Simulation summary

| crystal | symmetry | case | functional | remark | result | measured |
|---|---|---|---|---|---|---|
| Sn2Pt2NbSc (100) | Pmn21, #31 | 6.6 Å film | rev-vdW-DF2 | - | calculated band gap 0.00 eV | - |
| CaPS3 | - | Ge substituting for P in a sheet, 1 in 6 | DFT-PBEsol | doubtful: the cell's symmetry or starting geometry may have kept it from a lower structure | ionization potential 6.83 eV | - |
| FeSi | Pm-3m | - | DFT-r2SCAN | - | volume 10.2 Å³ per atom | - |
| Sc2N | R-3m, #166 | - | DFT-PBEsol | - | density of states within about 0.4 eV of the Fermi level 0.805 states/eV per atom | - |
| wolframite-type ScTaO4 | P2/c | - | DFT-HSE06 | - | lattice constant a 4.801 Å; lattice constant b 5.686 Å; lattice constant c 5.109 Å; density 6.906 g/cm³; mean distance to the nearest neighbour 1.951 Å; β of the conventional cell 91.44 ° | - |
| Zn3Zr2 | P4/mbm, #127 | neutral vacancy on the Zn sublattice (4-fold site), 30-atom cell, Zr-rich | DFT (LDA) | doubtful: it includes the strain energy of another functional's geometry | defect formation energy 2.29 eV | - |
| NiCo2Rh (110) | P4mm, #99 | 3.6 Å film | rMS-RPBEl | - | calculated band gap 0.00 eV | - |
| Cu2Ag (110) | I4/mmm, #139 | 9.6 Å film | DFT-r2SCAN | - | surface energy 1.30 J/m² | - |
| PtEuGe | P213, #198 | - | MACE-MPA-0 (machine-learned potential) | - | volume 23.9 Å³ per atom | volume 23.43 Å³/atom (diffraction) |
| Bi2NiZr4 | I4/mcm, #140 | - | DFT-PBEsol | - | volume 22.3 Å³ per atom | - |
| CuPbF4 (100) | C2/m, #12 | 11.7 Å film | optPBE-vdW | - | net moment 0.17 μB per atom | - |
| K4Cu2SbBi | Amm2, #38 | Zn substitutional on Cu, 1 in 8 | DFT-r2SCAN | doubtful | substitution energy 0.22 eV | - |
| Al2Co3Mo | P4/mmm, #123 | - | DFT (LDA) | doubtful: it includes the strain energy of another functional's geometry | energy of formation -0.47 eV per atom | - |
| Sc2SiTe (10-10) | R-3m, #166 | 5.7 Å film | DFT-PBEsol | - | surface energy 1.17 J/m² | - |
| GaCsH4 (100) | Pnma, #62 | 14.8 Å film | vdW-DF3-opt2 | - | ionization potential 6.16 eV | - |
| Cd2Si2SbPAs2 | C2, #5 | - | DFT-PBEsol | - | bulk modulus 66 GPa | - |
| InAlCl6 | C2 | sheet, 3 layers | HSE06+D3 | - | ionization potential 8.92 eV | - |
| AgBa2SbO6 | I4/m, #87 | neutral vacancy on the O sublattice (5-fold site), 50-atom cell, from the pure elements | DFT (LDA) | doubtful: it includes the strain energy of another functional's geometry | defect formation energy 1.83 eV | - |
| GaZn3Ba (100) | I4mm, #107 | 9.0 Å film | BEEF-vdW | doubtful | density of states within about 0.2 eV of the Fermi level 0.616 states/eV per atom | - |
| SrHOBr (010) | C2/m, #12 | 4.2 Å film | DFT-HSE06 | - | distance between the film's outermost nuclei 4.518 Å; shortest distance between two atoms 0.955 Å | - |
| La3PAs2 (001) | Immm, #71 | 12.9 Å film | DFT-r2SCAN | - | mean distance to the nearest neighbour 2.967 Å; distance between the film's outermost nuclei 10.74 Å; shortest distance between two atoms 2.884 Å | - |
| NbLiO2 | P63/mmc, #194 | - | optB86b-vdW | - | calculated widest gap near the Fermi level 1.639 eV; calculated gap between filled and empty levels 1.639 eV | - |
| La2Se3S | Imm2, #44 | - | N12 | - | energy of formation -1.64 eV per atom | - |
| MgAl2Se4 | P-42m | Ga substituting for Al, 1 in 8 | DFT-PBEsol | - | substitution energy 0.68 eV | - |